Calculated properties

compound  space group  case  method  remark  result  experiment
scandium orthoniobate  C2/c  on the lattice of LuNbO4  hybrid DFT (HSE06)  -  calculated smallest direct gap 4.974 eV  unstrained ScNbO4 (monoclinic wolframite-type, P2/c): band gap 4.8 eV (powder, UV-vis diffuse reflectance)
Nb₄VC₂N₃  P6̄m2  -  DFT (r2SCAN)  -  resistivity at 300 K 51.1 μΩ cm  -
NbRu₂Pt  P4/mmm  -  PBEsol+SOC  doubtful: it includes the strain energy of another functional's geometry  formation energy -0.40 eV per atom  -
YAuOS  R3̄m  -  SevenNet-l3i5 (machine-learned potential)  without LO-TO splitting  highest zone-center phonon frequency 442 cm⁻¹  -
Zn₂PbGeP₄  I4̄  -  DFT (LDA)  -  bulk modulus 79 GPa  -
Zr₃Ti₃Sn₂Si  P6̄2m  -  PET-OMAD-S (machine-learned potential)  -  volume 19.3 Å³ per atom  -
TaRuAs  F4̄3m  +1.5% biaxial strain in the (111) plane  GW (G0W0@r2SCAN)  -  calculated band gap 0.76 eV  -
KInH2F4  I422  -  vdW-DF2  -  volume 15.2 Å³ per atom  -
Sr₃Ga₂SnSi  Imm2  -  PET-OMAD-S (machine-learned potential)  without LO-TO splitting  highest zone-center phonon frequency 277 cm⁻¹  -
TaRh₂Al  P4/mmm  -  PET-OMAD-S (machine-learned potential)  -  volume 14.3 Å³ per atom  -
Nb₅MoC₃N₃  P3m1  -  DFT (r2SCAN)  -  formation energy -0.86 eV per atom  -
Mg₂HgZn₃O₆  P3m1  -  SevenNet-l3i5 (machine-learned potential)  -  volume 13.2 Å³ per atom  -
As₄Se₅  P2₁/m  at 3 GPa  MACE-MPA-0+D3(BJ) (machine-learned potential)  -  volume 24.8 Å³ per atom  -
DySc₄  I4/mmm  -  hybrid DFT (HSE06)  -  density of states within about 0.2 eV of the Fermi level 0.808 states/eV per atom; spin polarisation near the Fermi level 32.78 %; largest spin moment on one atom 5.556 μB  -
ScHfNi₂  Cmmm  -  hybrid DFT (HSE06)  -  calculated band gap 0.00 eV  -
zinc difluoride  R3̄m  -  optB88-vdW  -  volume 11.8 Å³ per atom  ZnF2 (P42/mnm): volume 11.56 Å³/atom (293 K, diffraction)